DFT results

[r²SCAN] CaSm2Gd5N8 (calcium samarium gadolinium nitride) (space group I4/mmm): volume per atom = 15.5 Å³ per atom
[r²SCAN+rVV10] BiIn2Te3 (bismuth indium telluride) (space group P-3m1): volume per atom = 31.7 Å³ per atom
[r²SCAN] MgTa2F12 (magnesium tantalum fluoride) (space group R-3): volume per atom = 13.8 Å³ per atom
[r²SCAN] SnV4O12 (tin vanadium oxide) (space group R-3): volume per atom = 15.8 Å³ per atom
[r²SCAN+rVV10] LaOs2B2 (lanthanum osmium boride) (space group Fddd): volume per atom = 15.3 Å³ per atom
[r²SCAN] Cu18Co4Te15 (space group P4mm): volume per atom = 20.6 Å³ per atom
[r²SCAN+rVV10] B2CsInN2 (space group P-6m2), non-spin-polarized: volume per atom = 22.6 Å³ per atom
[r²SCAN] SrY6TcSi8O28 (space group P1): volume per atom = 12.8 Å³ per atom
[r²SCAN] PbGd8O13 (lead gadolinium oxide) (space group R-3m): volume per atom = 14.5 Å³ per atom
[r²SCAN] A15 SbV3: volume per atom = 14.8 Å³ per atom [expt.: volume = 15.07 Å³/atom (diffraction)]
[r²SCAN+U+rVV10] Al4Cr5Se12 (aluminum chromium selenide) (space group P2/m): volume per atom = 22.4 Å³ per atom
[r²SCAN+U] hollandite-type BaO12Ti6 (space group I4/m): volume per atom = 12.1 Å³ per atom
[r²SCAN] BaIn2Te4 (barium indium telluride) (space group I422): volume per atom = 38.6 Å³ per atom
[r²SCAN] Ru2PtSn6 (space group P-3m1): volume per atom = 21.7 Å³ per atom
[r²SCAN+rVV10] Sc15Hf11N27 (scandium hafnium nitride) (space group P3m1): volume per atom = 11.5 Å³ per atom
[r²SCAN] AlC2NSi2 (space group Cmc2_1): volume per atom = 10.4 Å³ per atom
[r²SCAN] zinc titanium nitride (ZnTiN2) (space group P3m1): volume per atom = 10.6 Å³ per atom
[r²SCAN] Ba8SnO6 (space group I4/mmm): volume per atom = 25.8 Å³ per atom
[r²SCAN+rVV10] CsSb2SnTa5W10 (space group C2/m): volume per atom = 19.9 Å³ per atom
[HSE06] FeIn2CrO6 (iron indium chromium oxide) (space group R3): volume per atom = 11.2 Å³ per atom
[r²SCAN+rVV10] AsBiCl3Y (space group P-3): volume per atom = 31.3 Å³ per atom
[r²SCAN] D019 Fe3Sn (space group P6_3/mmc): volume per atom = 14.2 Å³ per atom [expt.: volume = 13.98 Å³/atom (diffraction)]
[HSE06] ordered InTe0.5Se0.5 (space group R3m): volume per atom = 35.3 Å³ per atom
[r²SCAN] LaY3O6 (space group R3): volume per atom = 15.2 Å³ per atom
[r²SCAN+rVV10] Pd2PtBi2Sb (palladium platinum bismuth antimonide) (space group P6_3/mmc): volume per atom = 21.8 Å³ per atom
[r²SCAN] Sc8Al5N4 (scandium aluminum nitride) (space group P6_3/m): volume per atom = 15.8 Å³ per atom
[r²SCAN+rVV10] GeHfLiNaO5 (space group P2_1): volume per atom = 12.4 Å³ per atom
[r²SCAN] Fe4Ni5Al10 intermetallic (space group I4/m): volume per atom = 12.3 Å³ per atom
[r²SCAN] FO5Sr2TaZn (space group Pc): volume per atom = 13.0 Å³ per atom
[r²SCAN] Fe4GaSb (iron gallium antimonide) (space group P-62m): volume per atom = 16.4 Å³ per atom
[r²SCAN] FeCo4Al3 intermetallic (space group P4/mmm): volume per atom = 11.4 Å³ per atom
[r²SCAN] Nb2PtTe4 (niobium platinum telluride) (space group C2/m): volume per atom = 24.0 Å³ per atom